Simulation summary

## TaNbRu$_{4}$Ni$_{2}$ (space group No. 139)
HSE06 hybrid DFT results
computed bandgap energy: 0.00 eV

## LiCuGa$_{2}$Se$_{2}$S$_{2}$ (space group No. 5)
HSE06 hybrid DFT results
computed bandgap energy: 2.54 eV

## Ta$_{4}$As$_{5}$P$_{3}$ (space group No. 1)
optB88-vdW results
computed bandgap energy: 0.00 eV

## MoCu3 (space group Pmmn)
DFT (PBEsol) results
computed bandgap energy: 0.00 eV

## BaCaZn2In2 (space group P-3m1)
AM05 results
computed bandgap energy: 0.00 eV

## Sr$_{3}$NBi (space group No. 221)
GLLB-SC results
computed bandgap energy: 1.51 eV
expt.: optical gap = 0.89 eV (at an unstated temperature, by diffuse reflectance, on a powder)

## CaNiC2 (space group Amm2)
PBEsol+DMFT results
computed bandgap energy: 0.00 eV

## Rb$_{2}$LiYI$_{6}$ (space group No. 225), keeping the Cs$_{2}$LiYI$_{6}$ lattice
WC results
computed bandgap energy: 2.84 eV

## magnesium germanium nitride (space group No. 160), under biaxial strain of +2% in the (10$\bar{1}$0) plane
mBJ results
computed bandgap energy: 1.09 eV
expt.: MgGeN2 (Pna21): band gap = 4.28 eV (film, optical transmittance)

## Zr$_{2}$PdCu$_{3}$In$_{2}$ (space group No. 115)
HSE06 hybrid DFT results
computed bandgap energy: 0.00 eV

## cadmium carbodiimide (space group No. 122), keeping the ZnCN$_{2}$ lattice
DD-RSH-CAM results
remark: doubtful: a control may not isolate what it is meant to, or may not be quite as described
computed bandgap energy: 4.69 eV

## Sn$_{3}$GeS$_{2}$Se$_{6}$ (space group No. 156), under biaxial strain of -0.8% in the (0001) plane
rVV10 results
remark: doubtful: the gap is so narrow that the bands may be crossed or inverted
computed bandgap energy: 0.02 eV